3R-molybdenum diselenide, ε_biax = +0.75% in the (0001) plane; GFN1-xTB (tight binding) (remark: doubtful: it relaxed to a cell whose proportions differ from the given one's by over 8%); volume per atom 20.4 Å3/atom
SnSi3 (space group Fmm2), +2% uniaxial strain along [001]; PET-MAD-S 1.6 (machine-learned potential); volume per atom 25.0 Å3/atom
VS2 (space group P-3m1), +1.2% biaxial strain in the (0001) plane; r2SCAN+rVV10; volume per atom 17.4 Å3/atom
nickel(II) chloride (space group P-3m1, trigonal); vdW-DF-cx; volume per atom 19.1 Å3/atom [measured: NiCl2 (R-3m): volume 20.31 Å³/atom (diffraction)]
Li6SiWS8 (space group P-42m, tetragonal); PBEsol; volume per atom 26.5 Å3/atom
YLuSi2O7 (space group C2, monoclinic), ε_biax = -0.75% in the (001) plane; MACE-MPA-0+D3(BJ) (machine-learned potential); volume per atom 12.7 Å3/atom
face-centered cubic copper, +0.8% axial strain in the [111] direction; LDA; volume per atom 11.0 Å3/atom [measured: unstrained Cu (Fm-3m): volume 11.81 Å³/atom (diffraction)]
PtAl7 (space group Cmmm, orthorhombic); EAM (force field); volume per atom 15.8 Å3/atom
ordered In0.5Ga0.5P (space group P3m1, trigonal); PBE; volume per atom 23.6 Å3/atom
epsilon-indium monoselenide, ε_biax = -1.6% in the (0001) plane; LDA; volume per atom 27.7 Å3/atom
Lu4PdGe8 (space group Pmm2, orthorhombic), at p = 2.5 GPa; PBE; volume per atom 19.6 Å3/atom
ordered In0.25Ga0.75Se (space group P3m1, trigonal); SevenNet-l3i5+D3(BJ) (machine-learned potential); volume per atom 25.8 Å3/atom
27R-SiC (space group R3m), +3% biaxial strain in the (0001) plane; PET-MAD-S 1.6 (machine-learned potential); volume per atom 10.9 Å3/atom [measured: unstrained SiC (27-layer polytype, R3m): volume 10.34 Å³/atom (diffraction)]
Al2InGaO6 (space group R3, rhombohedral), ε_biax = +1% in the (0001) plane; PBE; volume per atom 10.1 Å3/atom
Ba2PrMn3O9 (space group P-3c1); PBE+U; volume per atom 12.4 Å3/atom
Ba2LuNbO6 (space group Fm-3m); BLYP; volume per atom 15.6 Å3/atom